Crystal; Space group; measured; Functional; Remark; Heat of formation [eV atom⁻¹]
LaRhSn3; I4mm; -; DFT-HSE06; doubtful: it includes the strain energy of another functional's geometry; -0.79
Al4Cu2Fe; I4/mmm; -; DFT-HSE06; -; -0.06
ordered Hf0.5Zr3Ti2.5FeSe2; Cm; -; r2SCAN+rVV10; -; -0.66
ordered TaWSe3.5Te0.5; Pm; -; r2SCAN+D3(BJ); -; -0.69
MnNi3SeTe3; R3m; -; DFT-PBEsol; -; -0.20
Mg4SeSTe2; I-4; -; DFT (LDA); -; -1.09
AlGa2N2P; P63mc; -; DFT-PBEsol; -; -0.55
Ga2S3; Cm; Ga2S3 (Cc): formation enthalpy -516 kJ/mol (298 K, thermochemical tables); DFT-r2SCAN; doubtful: it includes the strain energy of another functional's geometry; -0.82
Ba2GaInO5; Cm; -; DFT-r2SCAN; -; -2.37
NbRuPt2; P4/mmm; -; DFT-r2SCAN; -; -0.58
AsGeSe; C2/m; -; r2SCAN+D3(BJ)-ATM; -; -0.14
La3NiPt2Sn2Zn; Amm2; -; vdW-DF2; doubtful: it includes the strain energy of another functional's geometry; -0.82